Simulation summary

optB88-vdW predicts that CsAuBr2 (C2/m) has a highest zone-centre vibration of the computed cell of 241.8 cm⁻¹. EAM (force field) gives TiAg2Au intermetallic (Fmmm) a highest zone-centre vibration of the computed cell of 219.2 cm⁻¹. PET-MAD-S 1.6 (machine-learned potential) gives Cs2NaAlBr3F3 (Fmm2) a highest zone-centre vibration of the computed cell of 774.2 cm⁻¹. HISS predicts that CdGaPSe (R3m) has a highest zone-centre vibration of the computed cell of 362.6 cm⁻¹. PET-OMat-S (machine-learned potential) gives RhNiCu2 intermetallic (Pmm2) a highest zone-centre vibration of the computed cell of 264.9 cm⁻¹. hybrid DFT (HSE06) predicts that NaBaSrO6I (F-43m) has a highest zone-centre vibration of the computed cell of 770.8 cm⁻¹. DFT (r2SCAN) gives B2 CoAl (Pm-3m) a highest zone-centre vibration of the computed cell of 407.8 cm⁻¹, a Poisson's ratio (Hill average) of 0.220, a longitudinal speed of sound in a polycrystal of 7.771 km/s, a transverse speed of sound in a polycrystal of 4.658 km/s and an elastic Debye temperature of 685.3 K. Measurements on CoAl (Pm-3m) find a Debye temperature of 630 K (calorimetric, adiabatic low-temperature calorimetry). DFT (PBEsol) predicts that Na2YAgIBr5 (P1) has a highest zone-centre vibration of the computed cell of 198.7 cm⁻¹. DFT (r2SCAN) gives ordered Mg0.5Cd0.5Te (Cm) a highest zone-centre vibration of the computed cell of 259.1 cm⁻¹. DFT (r2SCAN) gives Ca2MgN2 (calcium magnesium nitride) (Cc) a highest zone-centre vibration of the computed cell of 512.1 cm⁻¹ and an energy of mixing from Ca3N2 and Mg3N2 in the R-3c structure of 56.26 meV/atom. DFT (r2SCAN) predicts that Li3SbSe4 (I-42m) has a highest zone-centre vibration of the computed cell of 354.8 cm⁻¹. hybrid DFT (HSE06) gives ordered Y2Sc0.5Al0.5N3 (C2/m) a highest zone-centre vibration of the computed cell of 629.4 cm⁻¹. DFT (r2SCAN) predicts that NaTlSe3 (sodium thallium selenide) (Cm) (remark: doubtful: it relaxed to a cell whose proportions differ from the given one's by over 8%) has a highest zone-centre vibration of the computed cell of 247.6 cm⁻¹. DFT (r2SCAN) gives GdAgO2 (R-3m) a highest zone-centre vibration of the computed cell of 599.1 cm⁻¹ and a largest spin moment on one atom of 6.915 μB. vdW-DF2 gives Ti3S2O4 (C2/m) a highest zone-centre vibration of the computed cell of 598.6 cm⁻¹. PET-OMat-S (machine-learned potential) gives NbAl (C2/m) a highest zone-centre vibration of the computed cell of 313.9 cm⁻¹. DFT (PBEsol) gives SbF3 (Cmcm) a highest zone-centre vibration of the computed cell of 457.5 cm⁻¹. DFT (r2SCAN) predicts that Tl2SBr3Cl3 (Fmm2) has a highest zone-centre vibration of the computed cell of 320.2 cm⁻¹. rVV10 gives SnSeS (P2/m) a highest zone-centre vibration of the computed cell of 285.8 cm⁻¹ and an energy of mixing from SnSe2 and SnS2 in the R-3m structure of 6.455 meV/atom. DFT (r2SCAN) predicts that BeAl2Te3Se (P1) has a highest zone-centre vibration of the computed cell of 456.7 cm⁻¹ and an energy of mixing from BeAl2Te4 and BeAl2Se4 in the I-4 structure of 15.82 meV/atom. hybrid DFT (HSE06) predicts that CuAgHgI4 (copper silver mercury iodide) (I-4) has a highest zone-centre vibration of the computed cell of 127.2 cm⁻¹ and an energy of mixing from Ag2HgI4 and Cu2HgI4 in the I-42m structure of -0.223 meV/atom. r²SCAN+D3(BJ) predicts that ordered KRbSe0.5Te0.5 (R3m) has a highest zone-centre vibration of the computed cell of 116.9 cm⁻¹. DFT (r2SCAN) predicts that K2Ca2BiAs (potassium calcium bismuth arsenide) (P4mm) has a highest zone-centre vibration of the computed cell of 240.8 cm⁻¹ and an energy of mixing from KCaAs and KCaBi in the P4/nmm structure of 14.50 meV/atom. hybrid DFT (HSE06) predicts that Li2CdSiSe3Te (Cm) has a highest zone-centre vibration of the computed cell of 436.0 cm⁻¹. DFT (PBEsol) predicts that YTlSe2 (yttrium thallium selenide) (R-3m) has a highest zone-centre vibration of the computed cell of 197.3 cm⁻¹. DFT (r2SCAN) gives OsRuFe2P8 (osmium ruthenium iron phosphide) (C2/m) a highest zone-centre vibration of the computed cell of 505.1 cm⁻¹ and an energy of mixing from RuFeP4 and OsFeP4 in the P2/m structure of -0.744 meV/atom. hybrid DFT (HSE06) gives CuAgCoBr4 (copper silver cobalt bromide) (I-4) a highest zone-centre vibration of the computed cell of 231.6 cm⁻¹, a largest spin moment on one atom of 2.657 μB and an energy of mixing from Cu2CoBr4 and Ag2CoBr4 in the I-42m structure of 0.781 meV/atom. DFT (r2SCAN) predicts that InHOS (P21/m) has a highest zone-centre vibration of the computed cell of 3433 cm⁻¹. PET-OMat-S (machine-learned potential) predicts that Co4Ge (cobalt germanide) (I4/m) has a highest zone-centre vibration of the computed cell of 260.4 cm⁻¹. hybrid DFT (HSE06) gives ordered PbSe0.5Te0.25S0.25 (Cm) a highest zone-centre vibration of the computed cell of 170.0 cm⁻¹ and an energy of mixing from Pb2SeTe and Pb2SeS in the C2/m structure of 6.586 meV/atom. DFT (PBEsol) predicts that ordered Cs0.5K0.5HO (P1) has a highest zone-centre vibration of the computed cell of 3280 cm⁻¹. EAM (force field) predicts that Ni2Pt2Al (C2/m) has a highest zone-centre vibration of the computed cell of 306.9 cm⁻¹ and an energy of mixing from Ni4Al and Pt4Al in the I4/m structure of -96.70 meV/atom.